Computed values

Calculations on SnGe7 (space group P-4m2, No. 115) with SCAN yield a calculated band gap of 0.0 eV. When SnGe7 (alloy, Fd-3m) is measured, the band gap is 0.46 eV (film, 295 K, photoluminescence peak).
Calculations on Sn2STe (space group Amm2, No. 38) with LDA yield a volume per atom of 26 Å3/atom.
Calculations on Mo3WO12 (space group Cm) (+3% biaxial strain in the (001) plane, other dimensions held) with SOGGA11 (remark: doubtful) yield a harmonic mean of the directional hole effective masses of 2.558 m_0.
Calculations on HfPt7 (space group Fm-3m) with HSE06 yield a density of electronic states g(E) within roughly 0.2 eV on either side of the Fermi level of 0.808 states/eV per atom.